Calculated properties

CaSnO3 (Imma) by DFT-r2SCAN => field gradient Vzz (Ca) -2.90 ×10²¹ V/m², field gradient's asymmetry (Ca) 0.50, quadrupole coupling size (Ca) 2.86 MHz, highest NQR line (Ca) 0.598 MHz, field gradient Vzz (Sn) -1.70 ×10²¹ V/m², field gradient's asymmetry (Sn) 0.28
In4IrY (Cmcm, #63) by DFT-r2SCAN => interband ε2 (3 eV) 16, interband ε2 (5 eV) 7.5
IrVTi2 (P42/mmc, #131) by DFT-r2SCAN => colour CIELAB (L*) 84, colour CIELAB (a*) -1, colour CIELAB (b*) 8, colour CIELAB (C*) 8
CaIrPt (Imma) by DFT-r2SCAN => electrons per atom (filled shells, Ir 5d) 8.2, band centre from the Fermi level (filled shells, Ir 5d) -2.65 eV, electrons per atom (filled shells, Pt 5d) 9.1, band centre from the Fermi level (filled shells, Pt 5d) -3.61 eV
ε-ZrH2 (I4/mmm, #139) by DFT-r2SCAN => shear modulus 26.8 GPa, Young's modulus 75.5 GPa, Poisson ratio 0.41, density 5.64 g/cm³, hydrostatic bulk modulus 137 GPa, universal anisotropy index 4.2; vs measured: density = 5.6 g/cm³ (298 K), bulk modulus = 119 GPa (body-centred tetragonal, powder, synchrotron X-ray diffraction in diamond anvil cell)
Al3Ga4MgBa2 (P-4m2, #115) by DFT-r2SCAN => electrons per atom (filled shells, Al 3p) 2.3, band centre from the Fermi level (filled shells, Al 3p) -3.04 eV
Pt2Ni3Fe (Fmmm, #69) by DFT-r2SCAN => mean Bader charge (Fe) 0.76 e, mean Bader charge (Ni) 0.18 e, mean Bader charge (Pt) -0.65 e
Sc2Se2S (C2/m, #12) by DFT-r2SCAN => energy of formation -2.04 eV/atom
Ti3HfAs2P2 (P3m1, #156) by DFT-r2SCAN => elastic constant (C11) 223 GPa, elastic constant (C12) 82.6 GPa, elastic constant (C13) 95.6 GPa, elastic constant (C33) 247 GPa, elastic constant (C44) 131 GPa, elastic constant (C14) -3.8 GPa
CoHf2Si2 (C2/m, #12) by DFT-r2SCAN => bulk modulus 174 GPa
U3Ba4O10 (C2, #5) by r²SCAN+U => nearest neighbours (U–O) 2.23 Å, nearest neighbours (Ba–O) 2.52 Å
C17H10Br2O4S (P-1) by r²SCAN+rVV10 shifted to the HSE06 gap => refractive index at 589 nm (at 30° from b) 1.75, refractive index at 589 nm (at 20° from a) 1.99, refractive index at 589 nm (at 19° from c) 2.11
In4Pt2YCa (Amm2, #38) by DFT-r2SCAN => absorption of a small sphere in water (400 to 700 nm) 16 μm²/μm³, absorption of a small sphere in water (700 to 1350 nm) 6.0 μm²/μm³
Y2HoCs3S6 (C2/m, #12) by r²SCAN+rVV10 => volume 28.5 Å³/atom
SrMnAuP (P4/nmm) by DFT-r2SCAN => states at the Fermi level 0.39 per eV per atom
Ga2RhZr (Cmcm, #63) by DFT-r2SCAN => nearest neighbours (Rh–Ga) 2.52 Å, nearest neighbours (Zr–Rh) 2.76 Å
CuAlBr4 (P-42c) by r²SCAN+rVV10 shifted to the HSE06 gap => refractive index at 589 nm (across c) 1.89, refractive index at 589 nm (along c) 1.90
YZn2Ga (P63/mmc) by DFT-r2SCAN => resistivity times mean free path along worst axis 38.3 ×10⁻¹⁶ Ω m²
Bi4InBa4 (P42/nmc, #137) by r²SCAN+rVV10 => states at Fermi level with spin-orbit coupling 0.40 per eV per atom
Ga2Mg2S5 (P-3m1, #164) by r²SCAN+rVV10 shifted to the HSE06 gap => computed onset above band gap 0.73 eV, onset of direct absorption at 10 per μm 4.17 eV, direct absorption at 589 nm 0.00 per μm, efficiency of an ideal solar cell 0.5 μm thick by direct absorption 6.4 %
GaMnRu2 (P4/mmm, #123) by DFT-r2SCAN => interband ε2 (3 eV) 21, interband ε2 (5 eV) 8.2
Ca3VCl8 (R-3m) by r²SCAN+U+rVV10 => nearest neighbours (V–Cl) 2.54 Å, nearest neighbours (Ca–Cl) 2.69 Å
ZnPt2Mo (P4/mmm, #123) by DFT-r2SCAN => computed band gap with spin-orbit coupling 0.00 eV
CoBr2·6H2O (C2/m) by r²SCAN+U+rVV10 => density 2.57 g/cm³; vs measured: density = 2460 kg/m³, or 2.46 g/cm³ (298 K)